Computed values

We ran PBEsol on tetragonal CaPt$_2$BP [I4mm, tetragonal] and found that its computed band gap is 0.00 eV.
When tetragonal intermetallic Hf$_3$Nb$_5$Ru$_4$ [I4/mmm, tetragonal] (+2% uniaxial strain along [001]) is calculated with r²SCAN+D3(BJ)-ATM+SOC, the computed band gap is 0.00 eV.
When tetragonal InAl$_2$P$_2$Bi [I-4m2, tetragonal] is calculated with HSE06, the computed band gap is 1.10 eV.
When GeSb4Se7 [P-3m1] (+3% shear strain between [1-100] and [0001]) is calculated with HSE06, the computed band gap is 0.37 eV.
When monoclinic SnHg$_6$S$_3$Te$_4$ [Cm, monoclinic] is calculated with HSE06, the computed band gap is 0.67 eV.
We ran LDA on rhombohedral Ga$_3$Al$_2$P$_2$Sb$_3$ [R3m, rhombohedral] and found that its computed band gap is 0.00 eV.
We ran GW (G0W0 from HSE06) on CaCdAsH [P63mc] and found that its computed band gap is 2.28 eV.
We ran HSE06 on trigonal calcium magnesium sulfide Ca$_2$MgS$_3$ [P-3m1, trigonal] and found that its computed band gap is 3.58 eV.
When MgHgO2 [R-3m] (at 4 GPa) is calculated with DD-r²SCANH, the computed band gap is 3.66 eV.
We ran LDA on Mg3Zn2O5 [I4/mmm] and found that its computed band gap is 2.20 eV.
We ran LAK on triclinic CuAg$_3$Si$_2$Se$_6$ [P1, triclinic] and found that its computed band gap is 1.20 eV.
When HgInF5 [Cmcm] is calculated with PBEsol, the computed band gap is 1.81 eV.
We ran vdW-DF-cx on F [R-3m] (at 4 GPa) and found that its computed band gap is 1.63 eV.
When tetragonal beryllium hydride BeH$_2$ [I-42d, tetragonal] (-3.6% uniaxial strain along [100]) is calculated with GW (G0W0 from HSE06), the computed band gap is 7.65 eV.
When rhombohedral intermetallic Rh$_2$PtNiAl$_4$ [R-3m, rhombohedral] (+1.5% shear strain between [1-100] and [0001]) is calculated with r2SCAN, the computed band gap is 0.00 eV.
We ran WC on ZnPdP [F-43m] and found that its computed band gap is 0.00 eV.
When rhombohedral indium lead chloride In$_2$PbCl$_6$ [R3, rhombohedral] is calculated with vdW-DF-C09, the computed band gap is 2.32 eV.
We ran SCAN0 on rhombohedral intermetallic K$_4$ZnBi$_2$ [R-3m, rhombohedral] and found that its computed band gap is 1.64 eV.
We ran PBEsol on tetragonal RbCa$_4$P$_2$As [P4/mmm, tetragonal] and found that its computed band gap is 0.50 eV.
When Ba4MgZn [P4/mmm] is calculated with SCAN+rVV10, the computed band gap is 0.00 eV.
We ran BLYP on rhombohedral Cs$_3$PS$_3$ [R3m, rhombohedral] (-0.75% uniaxial strain along [1-100]) (remark: doubtful: it relaxed to a cell whose proportions differ from the given one's by over 8%) and found that its computed band gap is 2.43 eV.
We ran HISS on tetragonal copper aluminum sulfide Cu$_3$AlS$_4$ [I-42m, tetragonal] (+1.5% uniaxial strain along [001]) and found that its computed band gap is 0.00 eV.
When SrHfO3 [R-3] is calculated with HSE06, the computed band gap is 6.18 eV. Experimentally, SrHfO3 (cubic perovskite, Pm-3m) has a band gap of 6.1 eV.
When Sr4SnS5 [I4/mmm] is calculated with DD-RSH-CAM, the computed band gap is 1.36 eV.
We ran optB88-vdW on orthorhombic In$_2$Ga$_2$As$_3$Sb [Cmm2, orthorhombic] and found that its computed band gap is 0.00 eV.
When tetragonal intermetallic SrMnSn [P4/nmm, tetragonal] (on the lattice of BaMnSn) is calculated with rVV10 (remark: doubtful: the gap is so narrow that the bands may be crossed or inverted), the computed band gap is 0.07 eV.
When L12 Pt$_3$In (+1.2% uniaxial strain along [001]) is calculated with HSE06, the computed band gap is 0.00 eV. In the lab, unstrained Pt3In (Cu3Au type, Pm-3m) shows a band gap of 0 eV (a metal, no gap).
When AlZr3 [P-6m2] (on the lattice of MgZr3) is calculated with PBEsol, the computed band gap is 0.00 eV. In the lab, unstrained AlZr3 (Pm-3m) shows a band gap of 0 eV (a metal, no gap).
When monoclinic Pb$_2$SiGe$_3$ [Cm, monoclinic] (at 4 GPa) is calculated with HSE06, the computed band gap is 0.00 eV.
We ran mBJ on orthorhombic Sn$_2$Pb$_2$SSe$_2$Te [Pmm2, orthorhombic] (remark: doubtful: so small a gap may close between the k-points) and found that its computed band gap is 0.10 eV.
When RuB2-type OsB$_2$ (+2% biaxial strain in the (001) plane) is calculated with AM05, the computed band gap is 0.00 eV. Experimentally, unstrained OsB2 (Pmmn) has a band gap of 0 eV (a metal, no gap).
When rhombohedral BaTlSCl [R3m, rhombohedral] is calculated with rVV10, the computed band gap is 2.47 eV.